SnGe3Se3Te (R3m), (11-20) surface, 6.1 Å film
functional: HISS+SOC
calculated E_g^dir: 1.423 eV

Mo2S2SeTe (C2/m), ultrathin sheet, 2L
functional: HSE06+D3
calculated E_g^dir: 1.872 eV

MgTe, (010)-oriented slab, ~14 Å thick
functional: HSE12
calculated E_g^dir: 3.545 eV

In3GaSe2S2 (Pm)
functional: HSE06@PBE
calculated E_g^dir: 1.361 eV

SrBiO3, (11-20)-oriented slab, ~12 Å thick, indexed on the ordered crystal's axes, outermost O replaced by S
functional: HISS
calculated E_g^dir: 2.287 eV

YbF3, (010) film, about 10 Å thick, with Br for the outermost F
functional: DFT-HSE06
remark: doubtful: the result may owe much to the strain of another method's geometry; 4f levels left out
calculated E_g^dir: 0.496 eV

Sn2GeSi (P-3m1), (10-10) face, 7.3-Å-thick slab passivated with hydrogen
functional: DFT-HSE06
remark: doubtful
calculated E_g^dir: 0.382 eV

Sr2AsCl (R-3m), (11-20) face, t_film = 8.9 Å
functional: HISS
calculated E_g^dir: 1.730 eV

Sr2ZnO3 (C2/c), (001) face, t_film = 11.8 Å
functional: DFT-r2SCAN
calculated E_g^dir: 2.672 eV

TaS2H (R3m), ultrathin sheet, 2L
functional: DFT (LDA)
calculated E_g^dir: 2.487 eV

In3Ga2P5 (I-4m2), (100) surface, 8.0 Å film
functional: DFT-r2SCAN
calculated E_g^dir: 1.635 eV

perite (PbBiO2Cl), (110) face, t_film = 5.1 Å
functional: HSEsol
calculated E_g^dir: 3.860 eV
experiment: PbBiO2Cl (Cmcm): optical gap = 2.45 eV (at an unstated temperature, by diffuse reflectance, on a powder)

Ga2AlPAs2 (Imm2)
functional: DFT-r2SCAN
calculated E_g^dir: 1.832 eV

NaBi2NbO6 (P2_1/c)
functional: DFT-HSE06
calculated E_g^dir: 3.586 eV

Zn2OSe (I-42d), (110) face, t_film = 5.4 Å
functional: DFT-HSE06
calculated E_g^dir: 2.735 eV

CoTeI (C2/m), ultrathin sheet, 3L
functional: DFT-HSE06
calculated E_g^dir: 1.468 eV

beta-CuI (P-3m1)
functional: r2SCAN+D3(BJ)
calculated E_g^dir: 2.146 eV
experiment: CuI (F-43m): band gap = 3.1 eV (approximate value)

Cs2Tl3Cl5 (C2/m)
functional: optB88-vdW
calculated E_g^dir: 3.001 eV

GaAl3BAs5 (R3m), (11-20) surface, 7.8 Å film
functional: DFT-HSE06
calculated E_g^dir: 1.725 eV

InAlO3, (100) film, about 10 Å thick (on the ordered crystal's own axes)
functional: DFT-r2SCAN
calculated E_g^dir: 2.355 eV

Al2BPAs2 (P3m1), (11-20) face, t_film = 3.7 Å
functional: HISS+SOC
calculated E_g^dir: 1.776 eV

ScInZnSe3 (P2_1/m)
functional: HSEsol
calculated E_g^dir: 2.021 eV

Ba2PI (R-3m)
functional: HSE12+SOC
calculated E_g^dir: 2.199 eV

InBiS2 (P2_1/m), (010) face, t_film = 11.1 Å
functional: DFT-HSE06
calculated E_g^dir: 1.102 eV

BaSeS (Cmcm), sheet, 2 layers
functional: HSE06+D3
calculated E_g^dir: 2.265 eV

WMoS2Te2 (P2/m), ultrathin sheet, 1L
functional: GW (G0W0 from r2SCAN)
calculated E_g^dir: 2.389 eV

RbAgS3 (C2/c), (001) face, t_film = 3.5 Å
functional: HISS
calculated E_g^dir: 3.551 eV

BaPdO3 (C2/m), (100) face, t_film = 9.7 Å
functional: HISS+SOC
calculated E_g^dir: 4.376 eV

Cd4ZnSTe4 (R3m), (11-20) face, t_film = 6.6 Å
functional: DFT-HSE06
calculated E_g^dir: 2.311 eV

Ga4AlSb5 (I-4)
functional: HISS
calculated E_g^dir: 1.481 eV
directionally averaged hole effective mass (harmonic mean): 0.130 mₑ
experiment: Al0.2Ga0.8Sb (alloy, F-43m): band gap = 0.94 eV (300 K, cast ingot, p-type 8.6e17 to 2.8e18 cm-3, optical)

Rb2AgRhCl6 (Fm-3m)
functional: DFT-HSE06
calculated E_g^dir: 2.160 eV

MgLu2TiO6 (R-3), (11-20) surface, 5.4 Å film
functional: DFT-r2SCAN
calculated E_g^dir: 3.936 eV